crystal & symmetry & theory & result & experiment \\
\hline
ordered ZrSb$_{0.5}$P$_{0.5}$ & P6$_3$/mmc, #194 & r²SCAN & bulk modulus 121 GPa & - \\
CaHBr & P4/nmm, #129 & r2SCAN+rVV10 & volume 19 Å³ per atom & volume 19.62 Å³/atom (diffraction) \\
magnesium titanium nitride (Mg$_2$Ti$_3$N$_5$) & P$\bar{1}$, #2 & r²SCAN & density 4.51 g/cm³; energy above competing phases -2 meV/atom; cohesive energy 5.79 eV/atom; states at Fermi level 0.21 per eV per atom & - \\
Cs2Ti2O5 & C2/m & HSE06 & computed least direct gap 5.18 eV & - \\
TlAtF$_6$ & R$\bar{3}$, #148 & r²SCAN & volume 17 Å³ per atom & - \\
radium iron oxide (RaFeO$_3$) & C2/c, #15 & r2SCAN+U & volume 15 Å³ per atom & - \\
YMnCo$_4$ intermetallic & F$\bar{4}$3m, #216 & r²SCAN & density 7.53 g/cm³; cohesive energy 4.50 eV/atom; states at Fermi level 1.11 per eV per atom & - \\
magnesium copper silicide (MgCuSi) & Pnma, #62 & r²SCAN & density 4.24 g/cm³; cohesive energy 3.57 eV/atom; states at Fermi level 0.306 per eV per atom & - \\